Formula  Space group  Case  Method  Remark  Result  experiment
ZrTi2GeO8  P2  -1.5% uniaxial strain along [010]  LDA  -  volume 11.5 Å³ per atom  -
ZnCd5S5Se  #3  +3% uniaxial deformation along [001]  r2SCAN  -  mean electron mass 0.15 electron masses  -
Mo  Im-3m  -  r2SCAN  -  density 10.15 g/cm³; mean distance to the nearest neighbour 2.732 Å; lattice constant a 3.155 Å; shortest distance from Mo to another atom 2.732 Å  density = 10.22 g/cm³ (at STP), a = 3.146 Å (X-ray powder camera)
cubic perovskite NbSrO3  #221  -  PBE  doubtful  density of states within about 0.2 eV of the Fermi level 0.252 states/eV per atom  -
Ga2NP  #156  -0.5% (0001) biaxial strain  LDA  -  density of states within about 0.2 eV of the Fermi level 0.082 states/eV per atom; energy relative to the unstrained cell 0.574 meV/atom; mean in-plane stress, positive in tension -1.204 GPa  -
WMoSe4  Pmma  +1% biaxial strain in the (001) plane, other dimensions held  HSE06@PBE  -  calculated smallest direct gap 1.566 eV  unstrained WMoSe4 (alloy, P63/mmc): smallest direct gap = 1.6 eV (80 K, reflectance)
Sn2CuAu  #58  biaxially strained by +3% in the (100) plane, cell otherwise fixed  PBE  -  density of states within about 0.2 eV of the Fermi level 0.359 states/eV per atom; energy relative to the unstrained cell 18.22 meV/atom; mean in-plane stress, positive in tension 4.341 GPa  -
RuCo3Si4  R3  +2% biaxial strain in the (0001) plane, other dimensions held  PBEsol  -  mean distance to the nearest neighbour 2.320 Å; shortest distance from Ru to its first shell of neighbours 2.366 Å; longest distance from Ru to its first shell of neighbours 2.823 Å  -